Computed values

Within HSE06, wurtzite CdTe (P63mc) (+0.5% uniaxial strain along [0001]) is found to have a computed lowest direct band-gap energy E_dir of 1.519 eV, an elastic strain energy of 0.151 meV per atom and a uniaxial stress σ (positive in tension) of 0.271 GPa. Experimentally, CdTe (P63mc) has a band gap of 1.47 eV (film, UV-Vis absorption).
Within r2SCAN, ZnZr₅ (No. 189) (+0.75% shear strain between [1-100] and [11-20]) is found to have a softest optical mode frequency at q = 0 (negative if unstable) of 70.66 1/cm.
Within PET-OMat-S (machine-learned potential), BiCdSr₂Sb (No. 36) is found to have a ΔH_f of -0.77 eV/atom.
Within SevenNet-0 (machine-learned potential), TiPb2O6 (P-31m) (remark: without LO-TO splitting) is found to have a top zone-centre optical mode of 630 1/cm.
BaIrGe2 (R-3m) was studied in optB86b-vdW+U, where its average DOS within approximately ±0.2 eV of the Fermi level equals 0.619 states/eV per atom and its average Fermi velocity equals 4.061 10⁵ m/s.
Within r2SCAN, AgO (P42/mmc) is found to have a stiffness matrix element C13 of 119.0 GPa, a stiffness matrix element C33 of 224.6 GPa, a stiffness matrix element C44 of 3.28 GPa and a VRH Poisson's ratio of 0.468.
Within r2SCAN, Mn₆V₃NbTa₂ (No. 65) (+2% biaxial strain in the (010) plane) is found to have a softest optical mode frequency at q = 0 (negative if unstable) of 115.1 1/cm.
Within r2SCAN, RhIr₃Cr₄ (No. 139) is found to have a density ρ of 14.38 g/cm^3, a mean NN distance of 2.617 angstrom, a cell length a of 5.293 angstrom, a c of 7.317 angstrom, a mean nearest-neighbour (NN) distance of rhodium for a coordination number of 12 of 2.627 angstrom and a mean nearest-neighbour (NN) distance of iridium for a coordination number of 12 of 2.627 angstrom.
Ag₃Pt (No. 221) was studied in rev-vdW-DF2, where its softest optical mode frequency at q = 0 (negative if unstable) equals 114.3 1/cm.
Sc₂GeSi₂ (No. 127) was studied in PBEsol (remark: doubtful), where its average DOS within approximately ±0.2 eV of the Fermi level equals 0.421 states/eV per atom.
Ga2SiTe (I-42d) was studied in PBEsol (remark: doubtful), where its electron effective mass equals 0.16 m_e.
Ga₃Y₄Ag (No. 123) was studied in PET-OMat-S (machine-learned potential), where its bulk modulus B equals 63 GPa.
Within r2SCAN, Ga6AlSb7 (R3m) is found to have a softest optical mode frequency at q = 0 (negative if unstable) of 27.56 1/cm, a lattice thermal conductivity at 300 K, averaged over x, y and z of 31.23 W/m-K, a lattice thermal conductivity perpendicular to the c axis at 300 K of 33.79 W/m-K, a phonon thermal conductivity along the c-axis at 300 K of 26.14 W/m-K and a Tr(κ_L)/3 at 300 K with zero isotopic mass variance of 31.91 W/m-K.
Mg4HfAg (P4/mmm) was studied in PET-MAD-S 1.6 (machine-learned potential), where its bulk modulus B equals 53 GPa.
Within r2SCAN, Al₄CdRhY₂ (No. 38) is found to have an electron-phonon resistivity at 300 K of 40.0 μΩ cm.
AlAsSiSe (No. 156) (+2% uniaxial strain along [11-20]) was studied in r2SCAN+D3(BJ), where its V/N equals 24.1 Å3/atom.
Within r2SCAN+D3(BJ), GeGaSbSe (P3m1) (remark: without LO-TO splitting) is found to have a top zone-centre optical mode of 299 1/cm.
2H-SiC (+4.5% shear strain between [1-100] and [11-20]) was studied in PBEsol, where its static dielectric constant ε_0 equals 10.7. Experimentally, unstrained SiC (3C and 6H) has a static permittivity of 9.7.
VAlNaO₄ (No. 82) was studied in PBEsol, where its computed bandgap equals 0.00 eV.
ZrSSe (No. 11) (-0.75% biaxial strain in the (100) plane) was studied in GW (G₀W₀@PBE), where its computed bandgap equals 1.22 eV. When ZrSSe (P-3m1) is measured, the band gap is 1.46 eV (single crystal, n-type, approximate).
Within MACE-MPA-0 (machine-learned potential), AgLuSSe (No. 166) (remark: without LO-TO splitting) is found to have a top zone-centre optical mode of 269 1/cm.
C₂BiO₃ (No. 12) was studied in HSE06+D3, where its computed bandgap equals 3.58 eV.
AlCuSiO₄ (No. 74) was studied in PBEsol+D3(BJ) (remark: doubtful: the gap is so narrow that the bands may be inverted), where its hole effective mass m_h* harmonically averaged over directions equals 1.988 m_e.
Within TASK, Ge₄S₃Te (No. 12) is found to have an electron effective mass of 0.08 m_e.